DFT results

crystal & space group & system & experiment & theory & result \\
\hline
rock-salt ScSb & - & - & volume = 25.05 Å³/atom (diffraction) & DFT (r2SCAN) & cell volume per atom 25.5 Å³ per atom \\
monoclinic Ru₂Pb₃S₇ & C2/m, monoclinic & pressurized to 1 GPa & - & DFT (PBEsol) & cell volume per atom 20.2 Å³ per atom \\
trigonal ScLaO₃ & P3m1, trigonal & - & - & MACE-MPA-0 (machine-learned potential) & softest optical mode frequency at q = 0 (negative if unstable) -78.90 1/cm \\
trigonal Zn₃S₂Se & P3m1, trigonal & +3% (0001) biaxial strain & - & DFT (r2SCAN) & strain perpendicular to the (0001) plane -1.728 % \\